Formula  Symmetry  Functional  Remark  Volume [Å³/atom]  measured
ZnAuGe2  Pmn21  DFT-PBE  -  19  -
monoclinic ordered Sc0.5In0.25Al0.25N  C2/m  PET-MAD-S 1.6 (machine-learned potential)  -  11  -
tetragonal Ge2 Ru2 Th1  I4/mmm  CHGNet 0.3.0 (machine-learned potential)  -  18  -
Bi2O2Te  C2/m  DFT-PBEsol  -  20  -
Rb2CO3  P63/mcm  DFT-PBE  -  18  Rb2CO3 (P21/c): volume = 17.98 Å³/atom (diffraction)
monoclinic ordered CsK0.5Rb0.5S3  Cm  DFT-PBEsol  -  30  -
tetragonal ordered LiFeP0.5Sb0.25As0.25  I4mm  PET-OMat-S (machine-learned potential)  -  15  -
tetragonal ordered Al0.5In0.5N  P-4m2  optB88-vdW  -  13  -
orthorhombic Al2 As1 Ga1 P2  Imm2  SevenNet-l3i5 (machine-learned potential)  -  22  -
trigonal Na3 O1 S2  P3  DFT-PBE  -  20  -
Li2CuO2  Immm  DFT-PBEsol  -  10  volume = 9.62 Å³/atom (diffraction)
NbWTi2O8  Cm  DFT-PBEsol  doubtful: the cell isn't fully relaxed  12  -
trigonal ordered In0.5Ga0.5As0.5Sb0.5  P3m1  DFT-PBE  -  30  -
cubic In2 Pt1  Fm-3m  DFT-PBEsol  -  22  volume = 21.37 Å³/atom (diffraction)
cuprite (cuprous oxide)  -  PET-OMAD-S (machine-learned potential)  -  13  volume = 12.97 Å³/atom (diffraction)
triclinic Mo1 W6  P-1  DFT-PBE  -  16  -